tetragonal Ti$_{4}$ON$_{4}$ (space group I4/m, No. 87), spin polarisation off
functional: DFT-PBE
volume: 10 Å³/atom

rhombohedral CdFeO$_{3}$ (space group R3, No. 146)
functional: DFT-r2SCAN
net magnetic moment: 0.2 μB/atom

monoclinic ordered CsAgLaBr$_{0.5}$Cl$_{4.5}$ (space group C2, No. 5)
functional: r2SCAN+rVV10
volume: 28 Å³/atom

orthorhombic ThNi$_{3}$Pt$_{2}$ (space group Cmmm, No. 65)
functional: DFT-r2SCAN
formation energy: -0.7 eV/atom

NiRhVO5 (space group C2/c)
functional: r2SCAN+U
largest atomic moment: 1.67 μB
magnetisation: 0.00 T
lead of parallel spins over the best other order: -9 meV per magnetic atom

orthorhombic CuBr (copper monobromide) (space group Fddd, No. 70)
functional: rev-vdW-DF2
volume: 22 Å³/atom
measured: CuBr (F-43m): volume 23.03 Å³/atom (diffraction)

tetragonal Fe$_{2}$WO$_{6}$ (space group I4$_{1}$/amd, No. 141)
functional: DFT-PBE
formation energy: -0.4 eV/atom

orthorhombic CuRhTiO$_{4}$ (space group Imma, No. 74)
functional: DFT-r2SCAN
net magnetic moment: 0.0 μB/atom

LuMgAl (space group P-62m), no spin
functional: DFT-r2SCAN
volume: 22 Å³/atom

tetragonal LaIrPtSi$_{2}$ (space group I4mm, No. 107)
functional: DFT-r2SCAN
density: 10.50 g/cm³
cohesive energy: 6.26 eV/atom
states at Fermi level: 0.49 per eV per atom

YCuBi2 (space group P4/nmm)
functional: DFT-r2SCAN
density: 9.60 g/cm³
energy above competing phases: 97 meV/atom
cohesive energy: 3.61 eV/atom
states at Fermi level: 0.27 per eV per atom

cubic LiIn$_{2}$AlF$_{6}$ (space group Fm-3m, No. 225)
functional: DFT-HSE06
calculated least direct gap: 3.92 eV